With PBE+D3(BJ), we obtain for orthorhombic ordered W0.25Mo0.75S2 [Imm2] (ε_biax = -2.25% in the (010) plane) an a-axis length of 3.079 Å, a lattice parameter b of 24.35 Å, a unit cell dimension c of 5.333 Å, a mass density of 6.048 g/cm³, a nearest-neighbor distance averaged over all atoms of 2.386 Å and a shortest W–neighbor distance in the first coordination shell of 2.387 Å.

As measured, unstrained AlYO3 (orthorhombic perovskite, Pnma) has a density of 5.35 g/cm³. With DFT-PBEsol, we obtain for rhombohedral AlYO3 [R32] (uniaxially strained by -3% along [0001]) an a-axis length of 5.377 Å, a unit cell dimension c of 13.36 Å, a mass density of 4.883 g/cm³, a nearest-neighbor distance averaged over all atoms of 1.999 Å, a shortest O–neighbor distance in the first coordination shell of 1.967 Å and a maximum distance from O to its first-shell neighbors of 2.129 Å.

With DFT-r2SCAN, we obtain for monoclinic Al3GaSb2As2 [Pm] (uniaxially strained by +1% along [010]) an a-axis length of 6.869 Å, a lattice parameter b of 4.222 Å, a unit cell dimension c of 7.205 Å, a mass density of 4.324 g/cm³, a nearest-neighbor distance averaged over all atoms of 2.521 Å and a shortest As–neighbor distance in the first coordination shell of 2.464 Å.

As measured, La2CaS4 (I-43d) has a density of 4.524 g/cm³. Calculations on tetragonal La2CaS4 [I-42d] with DFT-r2SCAN yield an a-axis length of 8.686 Å, a unit cell dimension c of 8.750 Å, a mass density of 4.489 g/cm³ and a nearest-neighbor distance averaged over all atoms of 2.885 Å.

Calculations on orthorhombic ordered W0.75Mo0.25S2 [Imm2] with PBE+D3(BJ) yield an a-axis length of 3.153 Å, a lattice parameter b of 24.23 Å, a unit cell dimension c of 5.461 Å, a mass density of 7.198 g/cm³, a nearest-neighbor distance averaged over all atoms of 2.404 Å and a shortest S–neighbor distance in the first coordination shell of 2.399 Å.

Calculations on trigonal WNbSe4 [P-3m1] (ε_biax = -2.4% in the (0001) plane) with r2SCAN+D3(BJ) yield an a-axis length of 3.294 Å, a unit cell dimension c of 26.10 Å, a mass density of 8.022 g/cm³, a nearest-neighbor distance averaged over all atoms of 2.546 Å, a shortest Nb–neighbor distance in the first coordination shell of 2.564 Å and a maximum distance from Nb to its first-shell neighbors of 2.564 Å.

Calculations on tetragonal LuNaO2 [I41/amd] (ε_biax = +1.5% in the (001) plane) with DFT-PBE yield an a-axis length of 4.600 Å, a unit cell dimension c of 9.913 Å, a mass density of 7.283 g/cm³, a nearest-neighbor distance averaged over all atoms of 2.237 Å, a shortest Lu–neighbor distance in the first coordination shell of 2.210 Å and a maximum distance from Lu to its first-shell neighbors of 2.315 Å.

With DFT-PBEsol, we obtain for BaSrZr2O6 [P4/mmm] (+1.2% biaxial strain in the (001) plane) an a-axis length of 5.958 Å, a unit cell dimension c of 4.138 Å, a mass density of 5.692 g/cm³, a nearest-neighbor distance averaged over all atoms of 2.261 Å, a shortest Zr–neighbor distance in the first coordination shell of 2.069 Å and a maximum distance from Zr to its first-shell neighbors of 2.106 Å.

With DFT-PBE, we obtain for tetragonal Hf2InCsO6 [P4/mmm] an a-axis length of 4.176 Å, a unit cell dimension c of 8.184 Å, a mass density of 8.151 g/cm³ and a nearest-neighbor distance averaged over all atoms of 2.213 Å.

With DFT-PBE, we obtain for trigonal NiPtRu2 [P3m1] an a-axis length of 2.724 Å, a unit cell dimension c of 8.518 Å, a mass density of 13.83 g/cm³ and a nearest-neighbor distance averaged over all atoms of 2.589 Å.

With DFT-PBE, we obtain for cubic Ga7Ni8Co8Zr6 [Fm-3m] an a-axis length of 11.65 Å.

With DFT-PBEsol, we obtain for monoclinic Ni6Pd3Fe2Mn [Pm] (uniaxially strained by -0.75% along [001]) an a-axis length of 5.134 Å, a lattice parameter b of 3.633 Å, a unit cell dimension c of 8.035 Å, a mass density of 9.770 g/cm³, a nearest-neighbor distance averaged over all atoms of 2.481 Å and a shortest Pd–neighbor distance in the first coordination shell of 2.500 Å.

Calculations on La3Mn5SnO14 [P321] with PBE+U yield an a-axis length of 8.293 Å and a unit cell dimension c of 5.435 Å.

Measurements on VTmO4 (I41/amd) find a = 7.071, c = 6.261 Å. Calculations on tetragonal VTmO4 [I41/amd] with PBE+U yield an a-axis length of 7.120 Å and a unit cell dimension c of 6.303 Å.

Experimentally, unstrained VCl2 (P-3m1) has a density of 3.09 g/cm³ (293 K). Calculations on monoclinic VCl2 [C2/m] (ε_biax = +2.25% in the (001) plane) with PBE+D3(BJ) yield an a-axis length of 5.960 Å, a lattice parameter b of 3.663 Å, a unit cell dimension c of 5.689 Å, a mass density of 3.260 g/cm³, a nearest-neighbor distance averaged over all atoms of 2.461 Å and a shortest V–neighbor distance in the first coordination shell of 2.461 Å.

In experiments on TaLaO4 (P21/c), a = 7.701, b = 5.561 Å (monoclinic P21/c, ceramic, powder XRD, on the paper's own axes). Calculations on monoclinic TaLaO4 [P21/c] with DFT-r2SCAN yield an a-axis length of 7.674 Å, a lattice parameter b of 5.577 Å, a unit cell dimension c of 7.817 Å, a mass density of 7.774 g/cm³, a nearest-neighbor distance averaged over all atoms of 2.033 Å and a conventional unit cell angle β of 101.3 degrees.

With DFT-PBE, we obtain for Al4As3Sb [Pmm2] an a-axis length of 4.143 Å, a lattice parameter b of 8.295 Å, a unit cell dimension c of 5.842 Å, a mass density of 3.759 g/cm³, a nearest-neighbor distance averaged over all atoms of 2.510 Å and a shortest Sb–neighbor distance in the first coordination shell of 2.638 Å.

In the lab, unstrained Li2SrNb2O7 (I4/mmm) shows a = 3.958, c = 18.011 Å (diffraction). With DFT-PBE, we obtain for Li2SrNb2O7 [I4/mmm] (+0.5% uniaxial strain along [001]) an a-axis length of 3.975 Å, a unit cell dimension c of 18.41 Å, a mass density of 4.557 g/cm³, a nearest-neighbor distance averaged over all atoms of 2.046 Å, a shortest Li–neighbor distance in the first coordination shell of 2.078 Å and a maximum distance from Li to its first-shell neighbors of 2.078 Å.

With DFT-r2SCAN, we obtain for tetragonal Ni6Pt5Mn [P4/mmm] (ε_biax = +1% in the (001) plane) an a-axis length of 2.744 Å, a unit cell dimension c of 20.81 Å, a mass density of 14.65 g/cm³, a nearest-neighbor distance averaged over all atoms of 2.588 Å, a shortest Pt–neighbor distance in the first coordination shell of 2.604 Å and a maximum distance from Pt to its first-shell neighbors of 2.744 Å.

With rev-vdW-DF2, we obtain for tetragonal PbCdO2 [P4mm] (under 4.5 GPa) an a-axis length of 4.225 Å, a unit cell dimension c of 3.559 Å, a mass density of 9.192 g/cm³, a nearest-neighbor distance averaged over all atoms of 2.258 Å, a shortest Cd–neighbor distance in the first coordination shell of 2.210 Å and a maximum distance from Cd to its first-shell neighbors of 2.210 Å.

With DFT-PBEsol, we obtain for orthorhombic ordered Nb0.5Ta0.5Si [Pmm2] (uniaxially strained by -2% along [001]) an a-axis length of 3.260 Å, a lattice parameter b of 3.993 Å, a unit cell dimension c of 4.760 Å, a mass density of 8.846 g/cm³, a nearest-neighbor distance averaged over all atoms of 2.646 Å and a shortest Ta–neighbor distance in the first coordination shell of 2.645 Å.

With PBE+D3(BJ), we obtain for hexagonal NbMoSe4 [P-6m2] (ε_biax = +0.8% in the (0001) plane) an a-axis length of 3.376 Å, a unit cell dimension c of 12.55 Å, a mass density of 6.764 g/cm³, a nearest-neighbor distance averaged over all atoms of 2.566 Å, a shortest Se–neighbor distance in the first coordination shell of 2.547 Å and a maximum distance from Se to its first-shell neighbors of 2.585 Å.

In experiments on unstrained YBaCuFeO5 (oxygen-deficient perovskite, tetragonal, P4mm), a = 3.893 Å (neutron powder diffraction). With DFT-PBE, we obtain for YBaCuFeO5 [P4mm] (-1.5% biaxial strain in the (001) plane) an a-axis length of 3.836 Å, a unit cell dimension c of 7.974 Å, a mass density of 6.023 g/cm³, a nearest-neighbor distance averaged over all atoms of 2.064 Å, a shortest Ba–neighbor distance in the first coordination shell of 2.765 Å and a maximum distance from Ba to its first-shell neighbors of 2.940 Å.

Calculations on rhombohedral Sn4CuFe6 [R-3m] (under 20 GPa) with DFT-PBEsol yield an a-axis length of 5.081 Å, a unit cell dimension c of 19.65 Å, a mass density of 9.905 g/cm³, a nearest-neighbor distance averaged over all atoms of 2.437 Å, a shortest Fe–neighbor distance in the first coordination shell of 2.402 Å and a maximum distance from Fe to its first-shell neighbors of 2.678 Å.